We ran PET-MAD-S 1.6 (machine-learned potential) on ordered Ga₀.₅In₀.₅YN₂ (#123) (remark: without LO-TO splitting) and found that its top optical phonon is 697 cm-1.
We ran PET-OMAD-S (machine-learned potential) on Sn₆C₅Ge (#25) (remark: without LO-TO splitting) and found that its top optical phonon is 634 cm-1.
We ran PBEsol on MgZrRuIn (#99) (remark: without LO-TO splitting) and found that its top optical phonon is 299 cm-1.
When ordered Hf₀.₅Zr₀.₅N (#5) is calculated with SevenNet-0 (machine-learned potential) (remark: without LO-TO splitting), the top optical phonon is 499 cm-1.
We ran MACE-MPA-0 (machine-learned potential) on Pb₂HfSnO₆ (#87) (remark: without LO-TO splitting) and found that its top optical phonon is 722 cm-1.
When W₂MoSi₆ (#21) ((100) plane strained biaxially by -1.2%) is calculated with r2SCAN (remark: without LO-TO splitting), the top optical phonon is 440 cm-1.
We ran revPBE on AgBiS2 (R-3m) (remark: without LO-TO splitting) and found that its top optical phonon is 235 cm-1.
When TiGe (#216) (constrained to the PbGe lattice) is calculated with PBE (remark: without LO-TO splitting), the top optical phonon is 150 cm-1.
When D019 YAl₃ ((0001) plane strained biaxially by -3.6%) is calculated with PBEsol (remark: without LO-TO splitting), the top optical phonon is 312 cm-1.
When a sheet of ReTe2 is calculated with CHGNet 0.3.0 (machine-learned potential) (remark: without LO-TO splitting), the top optical phonon is 185 cm-1.
In experiments on Ge0.25Si0.75 (diamond-type random alloy, Fd-3m), the highest zone-centre phonon is 502 cm⁻¹ (film, 300 K, Raman scattering). When ordered Ge₀.₂₅Si₀.₇₅ (#31) ((001) plane strained biaxially by -1.5%) is calculated with MACE-MPA-0 (machine-learned potential) (remark: without LO-TO splitting), the top optical phonon is 422 cm-1.
We ran MACE-MPA-0 (machine-learned potential) on ordered MnHgS₁.₅Se₀.₅ (#160) (remark: not the ground state; without LO-TO splitting) and found that its top optical phonon is 281 cm-1.
In the lab, SnO2 (P42/mnm) shows a highest zone-centre phonon of 779.2 cm⁻¹ (rutile, powder, Raman). When cassiterite (SnO₂) is calculated with AM05 (remark: without LO-TO splitting), the top optical phonon is 743 cm-1.
When AlBNP (P3m1) is calculated with PBEsol (remark: without LO-TO splitting), the top optical phonon is 853 cm-1.
When TiSi₄C₅ (#156) is calculated with GFN1-xTB (tight binding) (remark: without LO-TO splitting), the top optical phonon is 798 cm-1.
We ran Stillinger-Weber (force field) on ordered ZnS₀.₈Se₀.₂ (#160) (remark: without LO-TO splitting) and found that its top optical phonon is 467 cm-1.